{"compound": "orthorhombic lead monoxide", "space_group": "Cmcm", "system": "start: r²SCAN", "method": "G0W0@r2SCAN", "lowest direct E_g^QP (G0W0 from r2SCAN) [eV]": 3.25, "ΔE_g (direct minus fundamental, G0W0 from r²SCAN) [eV]": 0.02, "measured": "PbO (P4/nmm): smallest direct gap = 2.84 eV (300 K, optical absorption)"}